ordered Hf<sub>0.25</sub>Zr<sub>0.75</sub>O<sub>2</sub> [#71]
functional: DFT (PBE)
remark: doubtful
average electron effective mass: 0.85 m0

Cu<sub>2</sub>ZrP<sub>2</sub> [#164], uniaxially strained by -2.4% along [0001]
functional: DFT-LDA
mean atomic volume: 14.6 Å³ per atom

Cr<sub>4</sub>AlGeC<sub>2</sub> [#187]
functional: PET-OMat-S (machine-learned potential)
bulk modulus B: 173 GPa

BaSrZrTiO6 [Pmm2], +1.5% uniaxial strain along [001]
functional: vdW-DF-C09
remark: doubtful
harmonic average of the effective mass of holes over crystal directions: 1.235 m0

cristobalite-type BAsO<sub>4</sub> [#82]
functional: GW (G₀W₀@PBEsol)
calculated band gap: 7.35 eV

Fe<sub>7</sub>Co<sub>4</sub>Ni<sub>3</sub> [#123], P = 8 GPa
functional: r2SCAN+rVV10
magnetic moment: 2.13 Bohr magnetons per atom

ordered In<sub>0.4</sub>Ga<sub>0.6</sub>Sb [#119], (001)-plane biaxial strain: +1.6%
functional: DFT (PBEsol)
mean atomic volume: 31.3 Å³ per atom

baddeleyite-type TiO<sub>2</sub>
functional: DFT (PBE)
remark: doubtful
average electron effective mass: 2.34 m0
expt.: TiO2 (anatase, I41/amd): electron mass 1 m_e (smallest effective mass, slightly oxygen-deficient)

TiMoC<sub>2</sub> [#25]
functional: SevenNet-l3i5 (machine-learned potential)
formation enthalpy: -0.27 eV atom⁻¹

GaB<sub>3</sub>P<sub>4</sub> [#215], P-42m ordered phase
functional: GFN1-xTB (tight binding)
energy relative to the P-43m ordering: 0.000 meV atom⁻¹

ordered W<sub>0.875</sub>Mo<sub>0.125</sub> [#115], uniaxially strained by +3% along [110]
functional: r2SCAN meta-GGA
calculated band gap: 0.00 eV

ZnZrCSe [#156]
functional: vdW-DF
remark: doubtful
harmonic average of the effective mass of holes over crystal directions: 0.667 m0

monoclinic InSe [#12], P = 1 GPa
functional: PET-OMat-S+D3(BJ) (machine-learned potential)
remark: doubtful: it relaxed to a cell whose proportions differ from the given one's by over 8%
mean atomic volume: 24.2 Å³ per atom

Mg<sub>2</sub>Hg<sub>3</sub>Zn<sub>3</sub>S<sub>8</sub> [#156], (0001)-plane biaxial strain: +2%
functional: DFT (PBE)
ΔE vs. the undeformed cell: 5.153 meV atom⁻¹
mean biaxial stress (tension positive): 1.818 GPa

AlB<sub>5</sub>N<sub>6</sub> [#189]
functional: r2SCAN meta-GGA
calculated band gap: 3.97 eV

rhombohedral BN
functional: GFN1-xTB (tight binding)
calculated band gap: 4.03 eV
expt.: optical gap 5.95 eV (3-layer polytype, 8 K, micro-photoluminescence)

Ni2Cu2N [P4/mmm]
functional: SevenNet-0 (machine-learned potential)
frequency of the lowest Γ-point optical mode (negative values denote imaginary frequencies): 94.46 1/cm

HfTi2Si2 [I4/mmm], -2.4% biaxial strain in the (110) plane
functional: DFT (PBE)
lattice parameter along the a axis: 3.787 angstrom
c: 11.23 angstrom
ρ: 6.822 g cm⁻³
mean nearest-neighbour (NN) spacing: 2.484 angstrom
minimum distance from Ti to its nearest neighbors: 2.532 angstrom
d<sub>max</sub> from Ti to its first coordination shell: 2.736 angstrom

MgHgCl4 [P-4m2], at 1 GPa
functional: PBE+D3(BJ)
ΔV/V: -11.34 %

Sr2ZnWO6 [Fm-3m]
functional: PET-OMat-S (machine-learned potential)
remark: without LO-TO splitting
highest phonon wavenumber at q = 0 (without LO–TO splitting): 830 1/cm
expt.: Sr2ZnWO6 (P21/c): highest zone-centre phonon 855 cm⁻¹ (powder, Raman)

ordered W<sub>0.5</sub>Mo<sub>0.5</sub>O<sub>2</sub> [#8], P = 4 GPa
functional: DFT-LDA
remark: doubtful
average electron effective mass: 0.64 m0

SrCo<sub>2</sub>ZrO<sub>6</sub> [#123], P = 6 GPa
functional: DFT (PBEsol)
ΔV/V: -2.540 %

TiSn<sub>3</sub>S<sub>8</sub> [#166], uniaxially strained by +1% along [1-100]
functional: GLLB-SC
calculated smallest valence-to-conduction band gap at the same k-point: 1.484 eV

V<sub>2</sub>W<sub>3</sub>N<sub>5</sub> [#187]
functional: r2SCAN meta-GGA
remark: doubtful: it includes the strain energy of another functional's geometry
formation enthalpy: -0.69 eV atom⁻¹

ordered Cd<sub>0.5</sub>Zn<sub>0.5</sub>O [#115], +4.5% [110]/[001] shear strain
functional: r2SCAN meta-GGA
calculated band gap: 0.37 eV

FeGe2 [Fmmm], +2% biaxial strain in the (001) plane
functional: DFT (PBEsol)
magnetic moment: 0.00 Bohr magnetons per atom

Sr<sub>2</sub>TiSnO<sub>6</sub> [#225], (001)-plane biaxial strain: +2%
functional: rigid-ion Morse (force field)
mean atomic volume: 13.0 Å³ per atom

Cd<sub>3</sub>PBi [#156], P = 2 GPa
functional: TPSS
calculated band gap: 0.00 eV

Pb<sub>2</sub>ZrTiO<sub>6</sub> [#107], +1.5% biaxial strain in (001), no Poisson relaxation
functional: DFT (PBEsol)
ΔE vs. the undeformed cell: 5.698 meV atom⁻¹
mean biaxial stress (tension positive): 4.821 GPa

ordered Cd<sub>0.6</sub>Zn<sub>0.4</sub>S [#160], uniaxially strained by -1% along [11-20]
functional: Stillinger-Weber (force field)
mean atomic volume: 22.5 Å³ per atom

PbBi<sub>2</sub>ZrO<sub>6</sub> [#146], R3 configuration, 20% heteroatomic pairs
functional: DFT (PBE)
calculated band gap: 1.97 eV

ZrTe<sub>2</sub> [#164]
functional: PBE+D3(BJ)
ρ: 6.761 g cm⁻³
mean nearest-neighbour (NN) spacing: 2.887 angstrom
lattice parameter along the a axis: 3.876 angstrom
c: 6.541 angstrom
average distance from the Te site to its 3 nearest neighbors: 2.887 angstrom
expt.: density 6.38 g/cm³, a = 3.956, c = 6.657 Å